Simulation summary

Q: What does HSE06+D3(BJ) give for a neutral chlorine-on-bromine antisite (site 1 of 2) in InClBr2 (C2, no. 5) (32 atoms per supercell)?
A: The computed widest gap near the Fermi level is 3.904 eV and the computed gap between filled and empty levels is 3.904 eV.

Task: estimate the rVV10 result for phosphorus replacing nitrogen in CuH6N2Br (C2/c, no. 15) (1/12 substitution).
Answer: computed widest gap near the Fermi level 2.050 eV and computed gap between filled and empty levels 2.050 eV

Task: estimate the evGW0@r²SCAN result for V substituting for Cr (site 2 of 2) in CaCr2Se4 (P2/m) (1 in 8).
Answer: computed widest gap near the Fermi level 1.701 eV and computed gap between filled and empty levels 1.701 eV

Task: estimate the mTASK result for B1 MgSe.
Answer: computed widest gap near the Fermi level 4.357 eV and computed gap between filled and empty levels 4.357 eV
Measurements on MgSe (zinc blende, F-43m) find a band gap of 4.05 eV (300 K).

Task: estimate the r2SCAN result for manganese replacing lithium in LiCu3TiTe4 (P-43m, no. 215) (1/4 substitution) (remark: doubtful: the run may have ended in a false, metastable or unconverged electronic or spin state).
Answer: computed widest gap near the Fermi level 1.045 eV and computed gap between filled and empty levels 0.000 eV
Experiment gives undoped LiCu3TiTe4 (P-43m) a band gap of 1.34 eV (powder, diffuse reflectance).

Task: estimate the evGW0@r²SCAN result for fluorine replacing oxygen (next to 5 Li and 1 Ru) in Li3RuO4 (P2/c, no. 13) (1/16 substitution).
Answer: computed widest gap near the Fermi level 2.143 eV and computed gap between filled and empty levels 2.143 eV

Q: What does HSEsol give for alpha-GeSe?
A: The computed widest gap near the Fermi level is 1.381 eV and the computed gap between filled and empty levels is 1.381 eV.
Experimentally, GeSe (Pnma) has a band gap of 1.1 eV (orthorhombic distorted rocksalt).

Q: What does GW (G0W0 from PBEsol) give for a neutral magnesium interstitial in LiMgBN2 (I-4m2, no. 119) (45 atoms per supercell)?
A: The computed widest gap near the Fermi level is 2.204 eV and the computed gap between filled and empty levels is 1.449 eV.

Task: estimate the HSE06+D3(BJ) result for gamma-InSe (R3m, no. 160).
Answer: computed widest gap near the Fermi level 1.158 eV and computed gap between filled and empty levels 1.158 eV
Measurements on it find a band gap of 1.25 eV (γ, single crystal, 298 K, PL peak energy, exfoliated multilayer flake about 20 nm thick, photoluminescence).

Q: What does HSE06 give for a neutral Te interstitial in CdZnSeTe (I212121) (32-atom cell)?
A: The computed widest gap near the Fermi level is 1.001 eV and the computed gap between filled and empty levels is 1.001 eV.

Q: What does DSH give for orthorhombic InS (remark: doubtful: the k-points may have missed a band edge, or a crossing of bands)?
A: The computed widest gap near the Fermi level is 1.987 eV and the computed gap between filled and empty levels is 1.987 eV.
In experiments on it, the band gap is 1.9 eV (orthorhombic).

Q: What does HSE06 give for palladium replacing calcium in rock-salt CaO (1/16 substitution) (remark: doubtful)?
A: The computed widest gap near the Fermi level is 2.745 eV.
Measurements on undoped CaO (Fm-3m) find a band gap of 7.0 eV.

Q: What does B3LYP give for N substituting for P (site 4 of 4) in In3GaP2As2 (R3m) (1 in 12) (remark: doubtful: the k-mesh, or the interpolation on it, may be too coarse)?
A: The computed widest gap near the Fermi level is 0.468 eV and the computed gap between filled and empty levels is 0.468 eV.

Q: What does HSEsol give for aluminum replacing manganese (site 2 of 2) in Rb2Mn3O4 (P-1, no. 2) (1/12 substitution) (remark: not the ground state)?
A: The computed widest gap near the Fermi level is 0.657 eV, the computed gap between filled and empty levels is 0.437 eV, the net spin moment of the cell is 54 μB and the largest spin moment on one atom is 4.206 μB.

Q: What does HISS give for hydrogen replacing oxygen (3-fold site) in LuSeO3F (P2_1/m, no. 11) (1/12 substitution)?
A: The computed widest gap near the Fermi level is 2.760 eV, the computed gap between filled and empty levels is 2.760 eV and the net spin moment of the cell is 1 μB.

Q: What does HSE06 give for a neutral Zn vacancy (site 5 of 5) in CdZn5S4Te2 (P3m1) (36-atom cell)?
A: The computed widest gap near the Fermi level is 1.750 eV and the computed gap between filled and empty levels is 0.000 eV.

Task: estimate the TM result for Y2Sc4O9 (Cm, no. 8).
Answer: computed widest gap near the Fermi level 3.721 eV and computed gap between filled and empty levels 3.721 eV

Q: What does r2SCAN give for tellurium replacing phosphorus (site 3 of 3) in In5AlP6 (C2, no. 5) (1/18 substitution)?
A: The computed widest gap near the Fermi level is 1.297 eV and the computed gap between filled and empty levels is 0.000 eV.

Q: What does ωB97X give for BaV3O8 (P2_1/m, no. 11)?
A: The computed widest gap near the Fermi level is 8.376 eV, the computed gap between filled and empty levels is 8.376 eV and the largest spin moment on one atom is 0.981 μB.

Task: estimate the r²SCAN+D4 result for MgCu2SiS3Se (Cm, no. 8).
Answer: computed widest gap near the Fermi level 1.853 eV and computed gap between filled and empty levels 1.853 eV

Q: What does PBEsol give for MgCd2ZnS4 (I-4, no. 82)?
A: The computed widest gap near the Fermi level is 1.733 eV and the computed gap between filled and empty levels is 1.733 eV.

Task: estimate the GW (G0W0 from r²SCAN) result for 4H-SiC (P63mc).
Answer: computed widest gap near the Fermi level 3.097 eV and computed gap between filled and empty levels 3.097 eV
In experiments on it, the band gap is 3.26 eV (4H polytype).

Q: What does HSE06+D3(BJ) give for P substituting for S (site 1 of 3) in WMo3S3Se5 (Pm) (1 in 6)?
A: The computed widest gap near the Fermi level is 0.753 eV and the computed gap between filled and empty levels is 0.000 eV.

Q: What does HSE06 give for Hg substituting for Al (site 1 of 2) in Ga3Al2BAs6 (P1) (1 in 4)?
A: The computed widest gap near the Fermi level is 0.558 eV and the computed gap between filled and empty levels is 0.000 eV.

Task: estimate the HSE06 result for selenium replacing carbon in CN (Pnnm, no. 58) (6.25% Se doping).
Answer: computed widest gap near the Fermi level 2.509 eV and computed gap between filled and empty levels 2.509 eV

Task: estimate the r²SCANh result for a neutral tellurium vacancy (site 2 of 2) in ordered GaTe0.5Se0.5 (P-1, no. 2) (32 atoms per supercell).
Answer: computed widest gap near the Fermi level 0.622 eV and computed gap between filled and empty levels 0.622 eV
As measured, GaTe0.5Se0.5 (alloy, monoclinic, C2/m) has a band gap of 1.8 eV (nanostructure, photoluminescence).

Task: estimate the B3LYP result for Cu substituting for Mg in Rb2MgZn2Se4 (C2/m) (1 in 4).
Answer: computed widest gap near the Fermi level 1.644 eV, computed gap between filled and empty levels 1.644 eV, net spin moment of the cell 1 μB and largest spin moment on one atom 0.348 μB

Q: What does evGW0@r²SCAN give for antimony replacing calcium in CaMnF6 (Fm-3m, no. 225) (1/4 substitution)?
A: The computed widest gap near the Fermi level is 7.059 eV and the computed gap between filled and empty levels is 7.059 eV.

Q: What does LDA give for a neutral Al vacancy (next to 2 As and 2 P) in In2Al3PAs4 (I-4m2) (30-atom cell)?
A: The computed widest gap near the Fermi level is 0.726 eV and the computed gap between filled and empty levels is 0.000 eV.

Q: What does r²SCAN+D3(BJ)-ATM give for strontium replacing calcium in titanite-type CaGe2O5 (C2/c, no. 15) (1/4 substitution)?
A: The computed widest gap near the Fermi level is 3.461 eV and the computed gap between filled and empty levels is 3.461 eV.

Task: estimate the r²SCAN+D3(BJ) result for Ga2Al3P4Sb (Imm2).
Answer: computed widest gap near the Fermi level 1.008 eV and computed gap between filled and empty levels 1.008 eV

Q: What does r2SCAN give for phosphorus replacing oxygen in CaOF (C2/m, no. 12) (1/8 substitution)?
A: The computed widest gap near the Fermi level is 1.774 eV and the computed gap between filled and empty levels is 0.717 eV.